compound, space group, system, functional, remark, result, experiment
(100)-oriented tetragonal Ba4PBiO surface, #107, film thickness 5.1 Å, LDA, -, ionization energy 1.40 eV, -
monoclinic HgIn2PbI4, #12, -, PBEsol, -, electron band mass 0.25 mₑ, -
orthorhombic SrCo2Ga3, #63, "Ni substitutional on Co, 1 in every 8 substituted", WC, doubtful: it includes the strain energy of another functional's geometry, substitutional energy -0.40 eV, -
tetragonal CrRh8, #139, "neutral Cr on the Rh site (next to 2 Cr and 10 Rh), 27-atom host supercell", PBEsol, -, "near-Fermi-level density of states (DOS, window half-width ≈ 0.4 eV) 1.075 states/eV per atom; net μ_spin per cell 0.053 μB; max. atomic spin moment m_s 0.061 μB", -
orthorhombic Zn2AlNO2, #36, -, HSE06, -, calculated width of the largest electronic gap close to E_F 3.317 eV; calculated gap between the highest occupied and lowest unoccupied levels 3.317 eV, -
cubic MgLi3, #221, "Hg substitutional on Li, 1 in every 24 substituted", HSE06, -, "near-Fermi-level density of states (DOS, window half-width ≈ 0.4 eV) 0.331 states/eV per atom", -
(100)-oriented orthorhombic Au2Ag surface, #62, film thickness 5.8 Å, r2SCAN, -, "near-Fermi-level density of states (DOS, window half-width ≈ 0.2 eV) 0.281 states/eV per atom", -
Mg6CuGa2, P-62m, "neutral Ga vacancy, 27-atom cell", mBEEF, -, "near-Fermi-level density of states (DOS, window half-width ≈ 0.4 eV) 0.356 states/eV per atom", -
tetragonal HfZr4C2N3, #107, "Ta substitutional on Zr (site 3 of 4), 1 in every 20 substituted", HISS, -, "near-Fermi-level density of states (DOS, window half-width ≈ 0.4 eV) 0.210 states/eV per atom", -
(010)-oriented monoclinic ordered Mg0.25Zn0.75S surface, #8, film thickness 3.8 Å, r²SCAN+D3(BJ), -, calculated band gap E_g 3.71 eV, "Mg0.25Zn0.75S (alloy, P63mc): band gap 3.95 eV (film, 300 K, optical transmission)"
orthorhombic Y4Pd3Cu, #25, -, r²SCAN+SOC, -, "near-Fermi-level density of states (DOS, window half-width ≈ 0.4 eV) 0.648 states/eV per atom", -
beta-Nb2C, -, -, HISS, -, "near-Fermi-level density of states (DOS, window half-width ≈ 0.2 eV) 0.299 states/eV per atom", -
Rb2CuTaSe4, Fddd, "(010) surface, 13.8 Å film", HISS, -, calculated E_g (direct) 2.825 eV, -
(010)-oriented orthorhombic ordered Rb0.5K0.5C surface, #62, film thickness 11.4 Å, r²SCAN+D3(BJ)-ATM, -, surface formation energy 0.35 J/m^2, -
monoclinic Al3AsP2, #9, -, PBEsol, -, density 2.838 g/cc; average nearest-neighbor distance 2.382 Å; unit-cell edge length a 6.783 Å; lattice parameter b 11.75 Å; unit cell dimension c 6.782 Å; conventional unit cell angle β 109.4 degrees, -
trigonal ordered In0.375Ga0.625Te0.125Se0.875, #156, "Al substitutional on Ga (site 3 of 5), 1 in every 15 substituted", SevenNet-0+D3(BJ) (machine-learned potential), -, substitutional energy -0.21 eV, -
tetragonal Ba4SnP, #123, -, r2SCAN, -, mean atomic volume 43.2 Å^3/atom, -
beta-Cr2N, -, -, r2SCAN, -, unit-cell edge length a 4.740 Å; unit cell dimension c 4.381 Å, "a = 4.796, c = 4.47 Å (hexagonal)"
rhombohedral YNi2CuGa4, #166, -, PBEsol, without LO-TO splitting, highest phonon wavenumber at q = 0 (without LO–TO splitting) 227 cm⁻¹, -
cubic La3Te4, #220, "S substitutional on Te, 1 in every 16 substituted", PET-MAD-S 1.6 (machine-learned potential), -, substitutional energy -0.68 eV, -
rhombohedral ordered Hf0.25Zr0.75S2, #166, -, HSE12, -, calculated band gap E_g 2.01 eV, -
orthorhombic Pt2Al, #62, -, r2SCAN, -, formation energy from the elements -0.90 eV/atom, Pt2Al (Pmma): formation enthalpy -264 kJ/mol (quoted from the de Boer 1988 and Pretorius 1991 compilations)
orthorhombic Pt3Ni4, #71, -, OFR2, doubtful: it includes the strain energy of another functional's geometry, formation energy from the elements -0.08 eV/atom, -
(101)-oriented tetragonal YB2C2 surface, #140, film thickness 6.4 Å, WC, -, "near-Fermi-level density of states (DOS, window half-width ≈ 0.2 eV) 0.315 states/eV per atom", -
LiBr, -, "thin film exposing the (11-20) face, thickness ~8 Å, F replacing the outermost Br atoms", PBEsol+D3(BJ), -, E_vac − E_CBM 1.48 eV, -
orthorhombic Hf2N2Se, #71, -, SevenNet-l3i5 (machine-learned potential), -, bulk elastic modulus 109 GPa, -
(111)-oriented fcc Ni surface, -, film thickness 10.0 Å, PBEsol, -, average nearest-neighbor distance 2.431 Å; z_max − z_min of the slab's atomic positions 7.940 Å; minimum nearest-neighbour distance 2.427 Å, -
TlSe-type In0.5Ga0.5Te, -, "Pb substitutional on In, 1 in every 8 substituted", r2SCAN, -, substitutional energy 0.23 eV, -
orthorhombic ordered Ga0.75Al0.25P0.25As0.75, #25, -, r2SCAN, -, unit-cell edge length a 3.971 Å; lattice parameter b 3.972 Å; unit cell dimension c 11.23 Å; density 4.612 g/cc; average nearest-neighbor distance 2.424 Å; average distance from Ga to its 4 nearest neighbors 2.437 Å, -
Sc2NiAl, -, "(110) film, about 9 Å thick, with Mg for the outermost Al", r2SCAN, -, work function φ 3.97 eV, -
BaSr, Fd-3m, -, PBEsol, -, mean atomic volume 54.6 Å^3/atom, -
monoclinic NaLa2TlTe4, #10, "neutral La self-interstitial, vs. pure elements, 32 atoms/cell", optB88-vdW, doubtful: it includes the strain energy of another functional's geometry, defect formation enthalpy ΔH_f 0.34 eV, -